DFT results

ScInN2 (Pmn21) / r2SCAN+D3(BJ) / mean atomic volume: 14.8 Å³/atom
Cs5RbI6 (P-3m1) / SevenNet-0 (machine-learned potential) / frequency of the lowest Γ-point optical mode (negative values denote imaginary frequencies): 16.45 cm⁻¹
GaSc4N5 (R-3m) / GGA-PBEsol / direction-averaged hole mass mh (harmonic mean): 0.636 m_0
cubic ordered NaBr0.75Cl0.25 (Pm-3m, cubic), at 1 GPa / HSE / calculated VBM–CBM gap: 5.65 eV
WTe2, two-dimensional crystal, +4% in-plane uniaxial strain perpendicular to the shortest lattice vector, other dimensions fixed / GGA-PBEsol / density of electronic states g(E) within roughly 0.2 eV on either side of the Fermi level: 0.201 states/eV per atom
SrAl4 (I4/mmm), -1.5% uniaxial strain along [001] / PET-MAD-S 1.6 (machine-learned potential) (remark: without LO-TO splitting) / highest phonon wavenumber at q = 0 (without LO–TO splitting): 367 cm⁻¹
monoclinic H4MgO2Cl2 (C2/m, monoclinic) / GGA-PBE / average distance from the Mg site to its 2 nearest neighbors: 2.037 Å
rhombohedral ordered LiTa0.5Nb0.5O3 (R-3, rhombohedral) / GGA-PBEsol (remark: without LO-TO splitting) / highest phonon wavenumber at q = 0 (without LO–TO splitting): 890 cm⁻¹
PtPdSi (P-43m) / r²SCAN (remark: doubtful: it includes the strain energy of another functional's geometry) / energy relative to the ordered F-43m structure: 12.79 meV/atom
CdHgS2 (R3m), +1% uniaxial strain along [11-20] / WC (remark: without LO-TO splitting) / highest phonon wavenumber at q = 0 (without LO–TO splitting): 310 cm⁻¹
monoclinic ZnMg5O6 (C2/m, monoclinic), under biaxial strain of +2% in the (001) plane, other dimensions fixed / PET-MAD-S 1.6 (machine-learned potential) / strain energy per atom: 8.893 meV/atom / average in-plane stress (σxx + σyy)/2 (tensile > 0): 7.269 GPa
wurtzite AlN, (10-10) biaxial strain, ε = -1.6% / GGA-PBE / mean atomic volume: 10.4 Å³/atom [observed: unstrained AlN (P63mc): volume = 10.43 Å³/atom (diffraction)]
trigonal Al2GaP3 (P3m1, trigonal) / GW (G₀W₀@PBE) / calculated VBM–CBM gap: 2.16 eV
MnFeAs (P-62m) / GGA-PBE / lattice constant a: 6.385 Å / unit-cell parameter c: 3.342 Å / mass density: 7.840 g/cc / avg. NN distance rNN: 2.432 Å / shortest As nearest-neighbour distance: 2.358 Å / distance from arsenic to the furthest atom in its first coordination sphere: 2.568 Å [observed: a = 6.263, c = 3.544 Å (diffraction)]
monoclinic Ga6SbPTe4 (C2/m, monoclinic) / GGA-PBE / mean atomic volume: 24.1 Å³/atom
Ga4PAsSb2 (Cm), +1.6% biaxial strain in the (001) plane / GW (G₀W₀@PBE) (remark: doubtful: the step to a band edge, which was taken from another method's bands, may not hold here) / calculated minimum vertical band gap: 0.813 eV
Sr2ScTaO6 (P4/mmm) / GGA-PBE (remark: doubtful) / direction-averaged hole mass mh (harmonic mean): 1.491 m_0
orthorhombic TaLi3O4 (Pmn2_1, orthorhombic), under uniaxial strain of -0.5% in the [001] direction / GGA-PBE / calculated minimum vertical band gap: 5.636 eV [observed: unstrained TaLi3O4 (alloy, Fm-3m): smallest direct gap = 4.95 eV (diffuse reflectance)]
HfO2 (Pca21), -0.8% uniaxial strain along [010] / rev-vdW-DF2 / direction-averaged hole mass mh (harmonic mean): 1.841 m_0 / strain energy per atom: 0.827 meV/atom / uniaxial normal stress (compression negative): -2.542 GPa
HgZnS2 (R3m), at 2 GPa / GGA-PBE / relative volume variation: -3.183 %
trigonal InCuO2 (P3m1, trigonal) / GGA-PBE / formation energy: -0.83 eV/atom
Li2Fe3NbO8 (R-3m) / revTPSS (remark: not the ground state) / magnetic moment per atom: 1.05 μB per atom
antiperovskite Fe2Ni2N (P4/mmm, tetragonal) / MACE-MPA-0 (machine-learned potential) (remark: without LO-TO splitting) / highest phonon wavenumber at q = 0 (without LO–TO splitting): 571 cm⁻¹
TiSi2O6 (C2) / SevenNet-l3i5 (machine-learned potential) / mean atomic volume: 15.5 Å³/atom
rhombohedral ScBiO3 (R3m, rhombohedral) / GGA-PBEsol (remark: doubtful: it includes the strain energy of another functional's geometry) / formation energy: -2.42 eV/atom
hexagonal NiAgIr6 (P-6m2, hexagonal) / MACE-MPA-0 (machine-learned potential) / elastic stiffness coefficient c44: 72.81 GPa / isotropic Poisson ratio (VRH): 0.346 / vL (polycrystal): 4.719 km/s / speed of sound (shear waves, polycrystal): 2.292 km/s / elastic Debye temperature θD: 315.5 K
CsW2N6 (Fd-3m) / PET-MAD-S 1.6 (machine-learned potential) / K0: 96 GPa
B2 CoHf (Pm-3m, cubic) / LDA (remark: not the ground state; doubtful) / magnetic moment per atom: 0.00 μB per atom
Fe3Co3PtNi5 (Pm), +1.2% uniaxial strain along [001] / GGA-PBEsol / mean atomic volume: 11.1 Å³/atom
rhombohedral HfBi2NiO6 (R3, rhombohedral) / MACE-MPA-0 (machine-learned potential) / polycrystalline shear modulus in the Voigt-Reuss-Hill approximation: 48.98 GPa / VRH-averaged elastic modulus E: 127.9 GPa / elastic stiffness coefficient c11: 204.0 GPa / elastic stiffness coefficient c12: 113.7 GPa / elastic stiffness coefficient c13: 58.27 GPa / elastic stiffness coefficient c33: 149.3 GPa
Ta2O5 (Cmmm), +1% uniaxial strain along [010] / GGA-PBE / strain energy per atom: 1.083 meV/atom / uniaxial normal stress (compression negative): 2.457 GPa
rock-salt MgSe (Fm-3m), +2.4% biaxial strain in the (111) plane / HSE06@PBE / calculated minimum vertical band gap: 3.106 eV [observed: unstrained MgSe (zinc blende, F-43m): band gap = 4.05 eV (300 K)]